* monoclinic HgZn3S2Se2 (space group Pm), +3% [100] uniaxial strain, lateral dimensions fixed: DFT (r2SCAN) (remark: without LO-TO splitting) highest phonon wavenumber at q = 0 (without LO–TO splitting) 305 cm^-1
* tetragonal BaMnGe (barium manganese germanide) (space group P4/nmm), -3% biaxial strain parallel to (100): PBEsol+DMFT largest long-lived d-shell local moment in the paramagnetic state 3.487 Bohr magnetons, maximum instantaneous local moment of a d shell 3.645 Bohr magnetons
* tetragonal intermetallic RuRh2Zn (space group I-4m2): hybrid DFT (HSE06) ΔHf -0.08 eV per atom
* monoclinic SiO2 (space group Cc), +1.6% biaxial strain parallel to (010): hybrid DFT (HSE06) calculated Eg^dir 7.428 eV [expt.: unstrained SiO2 (P42/mnm): optical gap 8.75 eV (single crystal, 290 K, optical absorption threshold)]
* rhombohedral In2Ga2As3P (space group R3m): hybrid DFT (HSE06) calculated bandgap 0.42 eV
* orthorhombic intermetallic Mo2Rh3Ag3 (space group Amm2): r2SCAN+SOC calculated bandgap 0.00 eV
* rhombohedral Pb2Zn5S5Te2 (space group R3m): DFT (r2SCAN) ΔHf -0.63 eV per atom
* SnGeSiO6 (space group P312), -4.5% biaxial strain in the (0001) plane: r2SCAN+D3(BJ)-ATM calculated Eg^dir 4.118 eV
* Mo3SSe4Te (space group Cm), -1.2% biaxial strain in the (100) plane: r2SCAN+D3(BJ) lattice parameter a 13.33 angstrom, lattice parameter b 3.280 angstrom, unit cell dimension c 10.01 angstrom, density 6.812 g/cm³, mean nearest-neighbour distance 2.500 angstrom, min. Se–1NN distance 2.515 angstrom
* trigonal InGaPSb (space group P3m1), under +6.75% shear between [0001] and [1-100]: DFT (LDA) E_strained − E_unstrained 9.161 meV atom⁻¹, tangential stress 1.657 GPa
* tetragonal NbSiBi (space group P4/nmm): hybrid DFT (HSE06) ΔHf -0.29 eV per atom
* monoclinic NaLiZnSnSe4 (space group Pc): DFT (PBEsol) effective mass of electrons 0.24 m_e
* wurtzite AlAs (space group P63mc), -3.6% uniaxial strain along [0001]: PET-OMat-S (machine-learned potential) E_strained − E_unstrained 12.61 meV atom⁻¹, stress along the uniaxial loading direction (positive for tension) -4.746 GPa
* tetragonal AgGaSe2 (silver gallium selenide) (space group P42/m): hybrid DFT (HSE06) calculated bandgap 3.21 eV [expt.: AgGaSe2 (I-42d): band gap 1.83 eV]
* In2N (space group R-3m): r2SCAN+D3(BJ) ΔHf 0.17 eV per atom
* TaNO (space group I41md): DFT (PBEsol) (remark: doubtful: two programs disagree under PBEsol) lattice contribution to the c-axis thermal conductivity at 300 K 6.149 W/m·K